DFT results

PBEsol gives Ti8 Zn1(001) surface [I4/mmm] (5.9 Å thick film) an E_surf of 1.9 J m⁻².
r²SCAN predicts that a neutral missing fluorine atom (site 2 of 5) in F11 Na1 Ti1 Zr2 [C2/m] (30-atom supercell, referenced to the pure elements) has an E_form of 6.2 eV.
LDA predicts that Rh1 S1 Sb1(001) surface [P213] (6.0 Å thick film) has an EA of 4.8 eV.
PET-OMat-S (machine-learned potential) gives C1 Ge3 [Imm2] (remark: without LO-TO splitting) a top zone-centre optical mode of 715 cm-1.
PBEsol gives ScHfP2 [I41/amd] a lowest optical-branch frequency at the BZ center (negative for an imaginary mode) of 91.61 cm-1.
PBEsol gives pyrochlore lutetium stannate an E_f of -2.6 eV per atom.
r²SCAN gives the (11-20) surface of Rb3HCl2 [P-3m1] (9.0 Å film) an ionization energy of 3.9 eV.
BEEF-vdW predicts that the (100) surface of CaMg2Zn9 [C2/m] (4.2 Å film) (remark: doubtful: it includes the strain energy of another functional's geometry) has an E_surf of 0.8 J m⁻².
SevenNet-l3i5 (machine-learned potential) gives Ti4ZnGa11 [P4mm] a VRH shear modulus G of 25.39 GPa, a Hill-averaged Young's modulus of 70.36 GPa, a single-crystal elastic constant C11 of 136.1 GPa, a single-crystal elastic constant C12 of 95.22 GPa, a single-crystal elastic constant C13 of 80.44 GPa and a single-crystal elastic constant C33 of 141.2 GPa.
PBEsol predicts that rhodium substituting for copper in stannite copper zinc germanium sulfide [I-42m] (site fraction 1/8) (remark: doubtful: the moment doesn't fit the electron count, so bands are partly filled on this k-mesh) has a calculated occupied-unoccupied gap of 0.000 eV.
HSE06 predicts that iridium substituting for magnesium in akimotoite (magnesium metasilicate) [R-3] (site fraction 1/14) has a calculated occupied-unoccupied gap of 1.955 eV and a net magnetic moment of the simulation cell (spin only) of 1 μB.
LDA predicts that chromium substituting for titanium in rock-salt titanium carbide [Fm-3m] (dopant: Cr, 12.5%) has a density of states N(E) averaged over approximately EF ± 0.4 eV of 0.382 states/eV per atom.
When MnO2 (P42/mnm) is measured, the ordered moment is 2.34 μB (rutile, for Mn, neutron scattering). r²SCAN predicts that beta-manganese dioxide has a density of states N(E) averaged over approximately EF ± 0.4 eV of 0.042 states/eV per atom and a maximum site-projected spin moment of 2.397 μB.
HSEsol gives the (11-20) surface of LaNiGa [P63/mmc] (4.3 Å film) a work function Φ of 3.6 eV.
GFN1-xTB (tight binding) predicts that antimony substituting for germanium (site 3 of 4) in C1 Ge1 Si1 [P1] (site fraction 1/8) (remark: doubtful: it relaxed to a cell whose proportions differ from the given one's by over 8%) has a density of states N(E) averaged over approximately EF ± 0.4 eV of 0.225 states/eV per atom.
PBEsol predicts that Al1 Rh1 Ru1 Ti1(110) surface [F-43m] (4.3 Å thick film) has an E_surf of 2.5 J m⁻².
MACE-MPA-0 (machine-learned potential) gives K1 Li2 Sb1 [Pmmn] a compression modulus of 18 GPa.
PBEsol predicts that zinc substituting for aluminum in Al1 Co1 Fe2 [Pmmm] (site fraction 1/8) has a density of states N(E) averaged over approximately EF ± 0.4 eV of 0.848 states/eV per atom, a spin polarisation of the electronic states near the Fermi level of -14.39 %, a net magnetic moment of the simulation cell (spin only) of 37.5 μB and a maximum site-projected spin moment of 2.483 μB.
PET-OMat-S (machine-learned potential) gives CsK2Br3 [Immm] a mean atomic volume of 42 Å³/atom.
PBEsol predicts that the (110) surface of ZrRuSb [F-43m] (15.5 Å film) has an E_surf of 1.5 J m⁻².
PET-OMat-S (machine-learned potential) predicts that Bi1 Cu2 In2 Sb1 [P-4m2] has a mean atomic volume of 24 Å³/atom.
vdW-DF-C09 predicts that Cu6 Ga2 Ta1 Ti3 [Cm] (remark: doubtful: it includes the strain energy of another functional's geometry) has a ΔE_mix vs. Cmmm Ti2Cu3Ga and Cmmm Ta2Cu3Ga of 9.613 meV per atom.
SCAN gives As substituting for Al in γ-TiAl [P4/mmm] (12.5% As) a density of states N(E) averaged over approximately EF ± 0.4 eV of 0.682 states/eV per atom.
PBEsol gives P substituting for O (next to 2 Ni) in La2NiO4 [Cmce] (6.25% P) a density of states N(E) averaged over approximately EF ± 0.4 eV of 0.320 states/eV per atom, a spin polarisation of the electronic states near the Fermi level of -27.39 %, a net magnetic moment of the simulation cell (spin only) of 2.997 μB and a maximum site-projected spin moment of 1.011 μB.